crystal & space group & system & theory & result & observed \\
\hline
Be$_{2}$CoFe & No. 123 & - & PBEsol+DMFT at 600 K with a fixed double counting, paramagnetic & DMFT spectral gap in the paramagnetic state 0.0 eV; DMFT mass enhancement 1/Z 3.29; Sommerfeld coefficient γ per formula unit from DMFT 38.2 mJ/(mol K²); largest DMFT instantaneous on-site magnetic moment (z component) 2.15 μB; max. long-lived local moment m$_{z}$ (DMFT, PM phase) 1.56 μB & - \\
BiCoO3 & Pnma & j: 0.3, double counting: following, bands: pbesol, kelvin: 600 & PBEsol+DMFT at 600 K with J = 0.3 eV, paramagnetic & DMFT spectral gap in the paramagnetic state 0.6 eV; max. long-lived local moment m$_{z}$ (DMFT, PM phase) 0.01 μB; largest DMFT instantaneous on-site magnetic moment (z component) 0.96 μB & BiCoO3 (tetragonal perovskite, P4mm): band gap = 1.7 eV (powder, soft X-ray emission and absorption) \\
Sn$_{6}$Co$_{4}$Gd & No. 121 & - & r2SCAN+DMFT at 600 K with a fixed double counting, paramagnetic & DMFT spectral gap in the paramagnetic state 0.0 eV; DMFT mass enhancement 1/Z 1.30; Sommerfeld coefficient γ per formula unit from DMFT 22.9 mJ/(mol K²); largest DMFT instantaneous on-site magnetic moment (z component) 1.36 μB; max. long-lived local moment m$_{z}$ (DMFT, PM phase) 0.14 μB & - \\
NbTi$_{2}$Si & No. 86 & double counting: fixed, bands: r2scan, kelvin: 600 & r2SCAN+DMFT at 600 K with a fixed double counting, paramagnetic & DMFT spectral gap in the paramagnetic state 0.0 eV; DMFT mass enhancement 1/Z 1.10; Sommerfeld coefficient γ per formula unit from DMFT 8.4 mJ/(mol K²); max. long-lived local moment m$_{z}$ (DMFT, PM phase) 0.10 μB; largest DMFT instantaneous on-site magnetic moment (z component) 1.73 μB & - \\
W2Si & I4/mcm & - & PBEsol+DMFT at 600 K with a fixed double counting, paramagnetic & DMFT spectral gap in the paramagnetic state 0.0 eV; DMFT mass enhancement 1/Z 1.09; Sommerfeld coefficient γ per formula unit from DMFT 4.3 mJ/(mol K²); equal-time local moment from DMFT 1.726 μB; long-lived local magnetic moment (DMFT) 0.08 μB & - \\
Fe$_{2}$V$_{4}$Zr$_{3}$ & No. 2 & - & PBEsol+DMFT at 600 K with a fixed double counting, paramagnetic & DMFT spectral gap in the paramagnetic state 0.0 eV; DMFT mass enhancement 1/Z 1.37; Sommerfeld coefficient γ per formula unit from DMFT 31.1 mJ/(mol K²); largest DMFT instantaneous on-site magnetic moment (z component) 1.94 μB; long-lived local magnetic moment (DMFT) 0.61 μB & - \\
Sc3FeAl3Ge2 & P-62m & - & r2SCAN+DMFT at 600 K with a fixed double counting, paramagnetic & DMFT spectral gap in the paramagnetic state 0.0 eV; DMFT mass enhancement 1/Z 1.08; largest DMFT instantaneous on-site magnetic moment (z component) 1.68 μB; max. long-lived local moment m$_{z}$ (DMFT, PM phase) 0.11 μB & - \\
Mn2CoSn & Imm2 & - & PBEsol+DMFT at 600 K with a fixed double counting, paramagnetic & DMFT spectral gap in the paramagnetic state 0.0 eV; largest DMFT instantaneous on-site magnetic moment (z component) 3.54 μB; max. long-lived local moment m$_{z}$ (DMFT, PM phase) 3.36 μB & - \\
Al$_{4}$CoFe$_{2}$ & No. 139 & double counting: fixed, bands: r2scan, kelvin: 600 & r2SCAN+DMFT at 600 K with a fixed double counting, paramagnetic & DMFT spectral gap in the paramagnetic state 0.0 eV; DMFT mass enhancement 1/Z 1.30; Sommerfeld coefficient γ per formula unit from DMFT 7.7 mJ/(mol K²); max. long-lived local moment m$_{z}$ (DMFT, PM phase) 0.20 μB; largest DMFT instantaneous on-site magnetic moment (z component) 1.54 μB & - \\
V3Te & Pm-3n & - & r2SCAN+DMFT at 600 K with a fixed double counting, paramagnetic & DMFT spectral gap in the paramagnetic state 0.0 eV; DMFT mass enhancement 1/Z 1.24; Sommerfeld coefficient γ per formula unit from DMFT 7.2 mJ/(mol K²); largest DMFT instantaneous on-site magnetic moment (z component) 1.85 μB; max. long-lived local moment m$_{z}$ (DMFT, PM phase) 0.12 μB & - \\
Mn$_{2}$VB$_{4}$ & No. 71 & - & r2SCAN+DMFT at 600 K with a fixed double counting, paramagnetic & DMFT spectral gap in the paramagnetic state 0.0 eV; largest DMFT instantaneous on-site magnetic moment (z component) 2.25 μB; long-lived local magnetic moment (DMFT) 1.32 μB & - \\
Fe3Co4Ga & P4/mmm & double counting: fixed, bands: pbesol, kelvin: 600 & PBEsol+DMFT at 600 K with a fixed double counting, paramagnetic & DMFT spectral gap in the paramagnetic state 0.0 eV; max. long-lived local moment m$_{z}$ (DMFT, PM phase) 2.45 μB; largest DMFT instantaneous on-site magnetic moment (z component) 2.70 μB & - \\